At the r2SCAN+D4 level, AlLi₂BSe₄ [I4̄, tetragonal] (remark: without LO-TO splitting) shows a highest optical phonon frequency at Γ of 560 1/cm.

According to GGA-PBEsol, RbClF₂ [R3̄m, rhombohedral] has a theoretical electronic band gap of 3.4 eV.

At the r2SCAN+SOC level, SnInV₄C₂ [P6̄m2, hexagonal] shows an average volume per atom of 13 A^3/atom.

According to GGA-PBEsol, ZnRuLi₂C₆N₆ [Fm3̄m, cubic] has a lowest zone-centre optic mode frequency (negative when imaginary) of -180.7 1/cm.

According to RS-DDH+SOC, PbSrBa₂S₄ [P2/m, monoclinic] has a theoretical Eg (direct) of 3.154 eV.

At the HSE level, W₃Nb [Immm, orthorhombic] shows an average volume per atom of 16 A^3/atom.

According to PBEsol+DMFT, NiIrLa₂ [R3m, rhombohedral] has a maximum PM-phase persistent d-shell moment of 0.059 μB, a maximum equal-time d-shell moment of 1.042 μB and a mass enhancement m*/m of 1.062.

At the GGA-PBEsol level, RhTiLiSi [F4̄3m, cubic] shows an εs of 31.

According to r²SCAN, InGa5Sb6 [R3] (+2% biaxial strain in the (0001) plane) has a strain energy of 8.740 meV per atom and an average in-plane stress (tensile positive) of 2.206 GPa.

At the PET-OMAD-S (machine-learned potential) level, Ga₃InAs₂Sb₂ [Amm2, orthorhombic] (at 6 GPa) (remark: without LO-TO splitting) shows a highest optical phonon frequency at Γ of 265 1/cm.

At the DFT-LDA level, AuTi₄C₂S [P6̄m2, hexagonal] (at the lattice parameters of V₄AuC₂S) shows an electronic density of states near the Fermi level (within about 0.2 eV) of 0.561 states/eV per atom.

At the HSEsol level, KIF₂ [P6₃/mmc, hexagonal] (under biaxial strain of -3% in the (101̄0) plane) shows an average volume per atom of 25 A^3/atom.

At the PBEsol+D3 level, LaLiSe₂ [R3̄m, rhombohedral] shows a direction-averaged hole mass mh (harmonic mean) of 0.694 m_e.

According to HSE, Al₃Si [Pm3̄m, cubic] (at the lattice parameters of Al₃Ge) has a theoretical electronic band gap of 0.0 eV.

At the GGA-PBEsol level, Zn₄BeSeTe₄ [Imm2, orthorhombic] (under biaxial strain of +0.75% in the (001) plane) shows a strain energy of 0.655 meV per atom and an average in-plane stress (tensile positive) of 0.545 GPa.

At the GGA-PBEsol level, MgSrSe₂ [R3̄m, rhombohedral] shows a Debye characteristic temperature from elastic data of 294.1 K.

According to HSEsol, Pb₃BeS₂Te₂ [R3m, rhombohedral] has a theoretical electronic band gap of 0.8 eV.

At the HSE level, BeCd4SSe4 [R3m] shows an average volume per atom of 26 A^3/atom.

According to GGA-PBEsol, Rh₂TaZr [P4/mmm, tetragonal] has a compression modulus of 190 GPa.

According to PET-MAD-S 1.6 (machine-learned potential), rock-salt GaTe [Fm3̄m, cubic] has an average volume per atom of 25 A^3/atom. Experimentally, GaTe (C2/m) has a volume of 29.94 Å³/atom (diffraction).

At the PBEsol on HSE06 bands + spin-orbit coupling level, wurtzite SiC (uniaxially strained by -3% along [0001]) shows an electron mobility averaged over all directions at 300 K of 1508 cm² V⁻¹ s⁻¹, an electron mobility parallel to the applied stress at 300 K of 1764 cm² V⁻¹ s⁻¹, a mean electron mobility transverse to the applied stress at 300 K of 1380 cm² V⁻¹ s⁻¹ and a hole mobility along the stress direction at 300 K of 950.8 cm² V⁻¹ s⁻¹. Measurements on unstrained SiC (4H) find an electron mobility of 1000 cm²/(V s) (bulk mobility, upper value). Measurements on unstrained SiC (phase not stated) find a hole mobility of 115 cm²/(V s).

At the TASK level, Na2LiInCl6 [R3] shows an electron band mass of 2.22 m_e.

According to LC-ωPBE, SnZnAg₂S₄ [I4̄, tetragonal] (at 8 GPa) (remark: without LO-TO splitting) has a highest optical phonon frequency at Γ of 425 1/cm.

At the r²SCAN level, InSc₂Hf₆ [Immm, orthorhombic] shows an electronic density of states near the Fermi level (within about 0.4 eV) of 1.071 states/eV per atom, a highest Gamma-point phonon wavenumber of the calculated cell of 209.3 1/cm and a ΔH_mix relative to Sc₈In (I4/mmm) and Hf₈In (I4/mmm) of 29.96 meV per atom.

At the GGA-PBEsol level, AlZrCN [R3m] shows an electronic density of states near the Fermi level (within about 0.2 eV) of 0.057 states/eV per atom, an isotropic shear modulus μ (Hill approximation) of 102.3 GPa, a Hill-averaged Young's modulus of 266.5 GPa, a second-order elastic constant C11 of 451.9 GPa, a second-order elastic constant C12 of 133.8 GPa and a second-order elastic constant C13 of 101.0 GPa.

According to HSE, GaZnTi [P6̄m2, hexagonal] has an electronic density of states near the Fermi level (within about 0.2 eV) of 0.283 states/eV per atom, an average electron speed at the Fermi level of 5.006 10⁵ m/s, an isotropic shear modulus μ (Hill approximation) of 86.39 GPa, a Hill-averaged Young's modulus of 209.5 GPa, a second-order elastic constant C11 of 240.8 GPa and a second-order elastic constant C12 of 80.66 GPa.

At the GGA-PBEsol level, RhPt₂Mo₄Nb [P4̄m2, tetragonal] shows a second-order elastic constant C33 of 477.6 GPa, a second-order elastic constant C44 of 40.22 GPa, a ν_VRH of 0.368, a longitudinal wave speed cL in a polycrystal of 5.295 km/s, a vt (polycrystal) of 2.422 km/s and a Debye characteristic temperature from elastic data of 327.2 K.

According to PBEsol+SOC, Fe2Co [P-3m1] has an electronic density of states near the Fermi level (within about 0.2 eV) of 0.451 states/eV per atom, a highest spin moment of any atom of 2.681 μB and a maximum absolute local orbital moment of 0.077 μB.

According to mBEEF, PbSi4C [Imm2] (-3.6% uniaxial strain along [010]) has an electronic density of states near the Fermi level (within about 0.2 eV) of 0.237 states/eV per atom, a strain energy of 12.37 meV per atom and an applied uniaxial stress (σ > 0 for tension) of -5.916 GPa.

According to PET-MAD-S 1.6 (machine-learned potential), Rh₃CaSiGe [P6̄m2, hexagonal] has a ΔEf of -0.9 eV per atom.

According to CAM-B3LYP, zinc-blende InP [F-43m] (-1.5% biaxial strain in the (110) plane) has a theoretical electronic band gap of 3.8 eV. When unstrained InP (sphalerite, F-43m) is measured, the band gap is 1.35 eV (at Γ).

At the rSCAN level, WTi3Si4 [Pmm2] shows an electronic density of states near the Fermi level (within about 0.2 eV) of 0.450 states/eV per atom.